First-principles data

formula & symmetry & system & functional & remark & result & measured \\
\hline
CaC2-type strontium carbide & - & - & DFT-r2SCAN & - & cell parameter a 4.105 Å; cell length c 6.812 Å; density 3.231 g/cm³; average nearest-neighbour interatomic distance 1.763 Å; distance from strontium to the closest atom in its first coordination shell 2.779 Å; longest Sr bond length in the first coordination shell 2.969 Å & a = 4.11, c = 6.68 Å (tetragonal), density 3.2 g/cm³ (tetragonal) \\
orthorhombic ZnGePAs & #24 & - & DFT-PBEsol & - & volume 21.0 Å^3/atom & - \\
tetragonal CaPtLi₂ & #123 & - & DFT-HSE06 & - & computed energy gap 0.00 eV & - \\
triclinic CsYIn₂Br₅Cl & #1 & - & DFT-PBEsol & doubtful & electron band mass 2.37 m₀ & - \\
monoclinic CoNiCu₄ & #10 & - & HISS & doubtful: the cell isn't fully relaxed & total magnetic moment per atom 0.48 μ_B/atom & - \\
InGa3Te10 & Cm & - & r²SCAN+D3(BJ) & doubtful & directional harmonic mean hole mass ⟨1/m_h*⟩⁻¹ 0.431 m₀ & - \\
tetragonal TiPtAu & #129 & - & vdW-DF2 & - & computed energy gap 0.00 eV & - \\
SrZn2GaGe & Fmm2 & - & vdW-DF3-opt2 & - & density of states within about 0.4 eV of the Fermi energy 0.240 states/eV per atom & - \\
Zr2PtPdSi2 & Pmn21 & - & DFT-r2SCAN & - & cell parameter a 3.908 Å; b 6.632 Å; cell length c 7.586 Å; density 9.123 g/cm³; average nearest-neighbour interatomic distance 2.578 Å & - \\
trigonal Mg₂CdZn₃Te₆ & #156 & - & MACE-MPA-0+D3(BJ) (machine-learned potential) & - & lowest zone-center optical phonon frequency (negative if imaginary) 18.91 cm-1 & - \\
rock-salt titanium carbide & #225 & +0.5% strain applied along the [110] axis & DFT-HSE06 & - & lowest zone-center optical phonon frequency (negative if imaginary) 519.0 cm-1 & - \\
trigonal Ba₂AlAu & #156 & - & DFT-PBEsol & - & E_form -0.32 eV/atom & - \\
hexagonal Ti₂S & #194 & cell parameters taken from Hf₂S & DFT-r2SCAN & - & lowest zone-center optical phonon frequency (negative if imaginary) 93.75 cm-1 & - \\
rhombohedral HgAl₄As₄S & #160 & cell parameters taken from HgGa₄As₄S & DFT-HSE06 & - & computed energy gap 1.99 eV & - \\
trigonal BaLaAu₂Sn₂ & #164 & - & DFT-HSE06 & - & computed energy gap 0.00 eV & - \\
rhombohedral potassium tantalate & #148 & - & DFT-PBEsol & - & volume 15.1 Å^3/atom & KTaO3 (Pm-3m): volume 12.69 Å³/atom (298 K, diffraction) \\